Simulation summary

formula & space group & functional & remark & energy of formation [eV per atom] & lab value \\
\hline
Fe2Cu3Ge & P63/mmc & PBEsol & - & 0.15 & - \\
LaAgInGa2 & Imm2 & PET-OMat-S (machine-learned potential) & - & -0.45 & - \\
OPb₂Se & P4/nmm, no. 129 & HSE06 & - & -0.64 & - \\
AlPd₃ & Pm3̄m, no. 221 & MACE-MPA-0 (machine-learned potential) & - & -0.61 & - \\
S₃Sc₄Se & Cmmm, no. 65 & PBEsol & - & -1.95 & - \\
AuV₂ & I4/mmm, no. 139 & RPA@r2SCAN & - & -0.01 & - \\
HfMo₂N₄Nb & P3̄m1, no. 164 & MACE-MPA-0 (machine-learned potential) & - & -0.78 & - \\
BeCd5S2Te4 & P3m1 & LDA & - & -0.43 & - \\
CHfMgNb & P2/m, no. 10 & r2SCAN+SOC & - & -0.45 & - \\
RhTa & P2₁/m, no. 11 & HSE06 & - & -0.64 & - \\
CoMoSe₄ & P2/c, no. 13 & PBEsol & - & -0.36 & - \\
L12 AuCu₃ & Pm3̄m, no. 221 & r2SCAN-L & - & -0.02 & formation enthalpy -29 kJ/mol (320 K) \\
AlCu₂GaNi₂Ru₂ & P4mm, no. 99 & PBEsol & - & -0.13 & - \\
B₄CrMoNb₄ & P4/m, no. 83 & rev-vdW-DF2 & - & -0.67 & - \\
F₁₄In₂LuSc₃ & Imm2, no. 44 & r2SCAN & - & -3.79 & - \\
NbNiSi & P4/nmm, no. 129 & BEEF-vdW & - & -0.68 & - \\
C₆H₁₂Te₂ & P1̄, no. 2 & LDA & doubtful: it includes the strain energy of another functional's geometry & -0.04 & - \\
Mg₃STe₂ & P3m1, no. 156 & r2SCAN & - & -1.20 & - \\
Co₃Ge₂Si & P3̄m1, no. 164 & r2SCAN & doubtful & -0.02 & - \\
CrF₆Mg & R3̄, no. 148 & HSE06 & doubtful: it includes the strain energy of another functional's geometry & -3.01 & - \\
Co₅MoTiW & Amm2, no. 38 & r2SCAN & doubtful & 0.07 & - \\
GeSb4S7 & P-3m1 & PET-OMAD-S (machine-learned potential) & doubtful: it includes the strain energy of another functional's geometry & -0.25 & - \\
Rh₃ScZr₂ & Immm, no. 71 & PBEsol & - & -0.83 & - \\
MnSb₂Sc & P3̄m1, no. 164 & HSE06 & - & -0.64 & - \\
Co₂TiZr & P4₂/mmc, no. 131 & PBEsol & - & -0.33 & - \\
As₄Ca₂Co₃ & P4mm, no. 99 & MACE-MPA-0 (machine-learned potential) & - & -0.61 & - \\
HfGeO4 & P-4m2 & MS2 & doubtful: it includes the strain energy of another functional's geometry & -2.35 & - \\
Cr₃IrN & Pm3̄m, no. 221 & PBEsol & - & -0.39 & - \\
Ag₅Pd₃ & P2/m, no. 10 & MACE-MPA-0 (machine-learned potential) & - & -0.05 & - \\
CoMg₅Ni₂O₈ & P4/mmm, no. 123 & HSE06 & not the ground state; doubtful: it includes the strain energy of another functional's geometry & -2.35 & - \\
F₆SbTl & R3̄, no. 148 & PBEsol & - & -2.26 & - \\
LaZr & Pm3̄m, no. 221 & r2SCAN & - & 0.32 & - \\